DFT results

Sn2Cu3Ag3 [Amm2, #38], -0.8% biaxial strain in the (001) plane by GGA-PBEsol => lattice constant a 4.421 Å, lattice constant b 5.744 Å, lattice constant c 10.15 Å, density 9.689 g/cm³, mean distance to the nearest neighbour 2.711 Å, shortest distance from Ag to its first shell of neighbours 2.731 Å
B4C2Sn [R3m, #160] by rev-vdW-DF2 => volume 9 Å³ per atom
ZnHgS2 [P3m1, #156] by GGA-PBEsol => bulk modulus 66 GPa
Co7Mo3Ti3 [R3m, #160], -1.5% biaxial strain in the (11-20) plane by r²SCAN => density of states within about 0.4 eV of the Fermi level 1.248 states/eV per atom, energy relative to the unstrained cell 8.110 meV/atom, mean in-plane stress, positive in tension -7.170 GPa
LiBiOS [P4/nmm, #129] by PBE+D3(BJ) => electron effective mass 0.28 electron masses
Al3As2Sb [Imm2], -1% biaxial strain in the (001) plane by SevenNet-l3i5 (machine-learned potential) => energy relative to the unstrained cell 1.345 meV/atom, mean in-plane stress, positive in tension -0.825 GPa
MnCoNa2O4 [P2/c, #13] by PBE+U => lattice constant a 5.647 Å, lattice constant b 6.116 Å, lattice constant c 5.197 Å, β of the conventional cell 108.1 °
PbSn6Si3 [Cm, #8], -3% uniaxial strain along [100] by SevenNet-l3i5 (machine-learned potential) => volume 31 Å³ per atom
potassium hexabromoselenate [Fm-3m, #225], +1% uniaxial strain along [110], other dimensions held by GGA-PBEsol => calculated smallest direct gap 1.913 eV
α-quartz silica [P3221, #154], at 1.5 GPa by GGA-PBE => static dielectric constant 5; vs experiment: SiO2 (quartz, P3121) at ambient pressure: static permittivity = 4.5 (approximate)
3R-MoS2 [R3m], at 6 GPa by GFN1-xTB (tight binding) => volume 16 Å³ per atom; vs experiment: MoS2 (R3m) at ambient pressure: volume = 17.61 Å³/atom (diffraction)
manganese [P4132, #213] by SevenNet-l3i5 (machine-learned potential) => volume 11 Å³ per atom; vs experiment: Mn (I-43m): volume = 12.21 Å³/atom (298 K, diffraction)